Compound  Symmetry  System  Theory  Remark  Result  experiment
GaIrS  #31  -  DFT-r2SCAN  -  V/N 16 A^3/atom  -
FeTi  #65  in the MnFe lattice  DFT-PBEsol  -  min. optical phonon freq. at Γ (imag. as negative) 101.2 1/cm  -
LaP2Pt2Sr  #164  -  SOGGA  -  density of states within about 0.2 eV of the Fermi energy 0.228 states/eV per atom  -
IrNbTaV  #216  -  r²SCAN+SOC  -  density of states within about 0.2 eV of the Fermi energy 0.448 states/eV per atom  -
BeHgSe3Zn  #44  -  HSE12s  -  theoretical direct gap Eg,dir 1.754 eV  -
Al4NiPtRh2  #166  -  DFT-HSE06  without LO-TO splitting  highest-frequency Γ mode without LO–TO splitting 335 1/cm  -
Au4Rh3Ru  #21  -  DFT-PBEsol  -  isotropic aggregate VP 4.425 km/s; polycrystalline transverse sound velocity 2.011 km/s; θD from the mean sound velocity 272.7 K  -
Al5N3O3  #25  -  SevenNet-0 (machine-learned potential)  -  GH 57.54 GPa; E_VRH 149.8 GPa; polycrystalline Poisson's ratio ν (Hill average) 0.301; isotropic aggregate VP 8.344 km/s; polycrystalline transverse sound velocity 4.450 km/s; θD from the mean sound velocity 652.2 K  -
AsGa4In2P3Sb2  #5  -  DFT-PBEsol  -  enthalpy of formation -0.2 eV atom⁻¹  -
AuInSn  F-43m  -  DFT (LDA)  -  V/N 23 A^3/atom  -
pyrochlore Lu2V2O7  Fd-3m  -  BLYP  -  density of states within about 0.4 eV of the Fermi energy 0.446 states/eV per atom; spin polarization near the Fermi level 98.74 %; largest atomic spin magnetic moment 0.975 Bohr magnetons  ordered moment = 0.95 μB (powder, for V, 5 K, SQUID saturation moment per V)
Cd2OS  #156  under 1 GPa pressure  optPBE-vdW  -  min. optical phonon freq. at Γ (imag. as negative) 40.19 1/cm  -